formula; symmetry; case; functional; volume per atom [Å^3/atom]; observed
wurtzite CdS; P63mc; -; SCAN; 25.2; volume = 25.12 Å³/atom (diffraction)
Nb-Ga compound NbGa3; I4/mmm; (001) plane strained biaxially by -0.75%; GGA-PBEsol; 15.3; unstrained NbGa3 (I4/mmm): volume = 15.69 Å³/atom (diffraction)
SrAlSi; P-6m2; -; r²SCAN; 24.9; -
La-Au-Ga compound LaAuGa; P63/mmc; -; GGA-PBEsol; 22.8; -
Nb-In-Sn compound Nb6InSn; Pm-3; -; rev-vdW-DF2; 18.9; -
alpha-Ti; -; -; GGA-PBEsol; 16.7; volume = 17.66 Å³/atom (diffraction)
wurtzite ZnTe; -; -; bond-order (force field); 27.4; volume = 27.59 Å³/atom (diffraction)
fcc Ca; -; -; r²SCAN; 43.1; volume = 43.93 Å³/atom (298 K, diffraction)
Ti2CGe MAX phase; P63/mmc; -; r²SCAN; 13.3; -
InGaN2; P3m1; -; GGA-PBEsol; 13.4; -
W; -; -; r²SCAN; 15.9; volume = 15.85 Å³/atom (diffraction)
vanadium aluminum nitride VAlN2; P-4m2; -; GGA-PBEsol; 10.8; -
rock-salt KCl; Fm-3m; -; MS2; 31.4; volume = 30.94 Å³/atom (diffraction)
magnesium zinc oxide MgZnO2; P-4m2; (100) plane strained biaxially by -1.6%; r²SCAN; 11.6; -
HgF2; Fm-3m; at 1.5 GPa; GGA-PBEsol; 14.0; HgF2 (Fm-3m) at ambient pressure: volume = 14.17 Å³/atom (diffraction)
zinc-blende SiGe; -; (001) plane strained biaxially by -0.5%; GGA-PBEsol; 21.1; -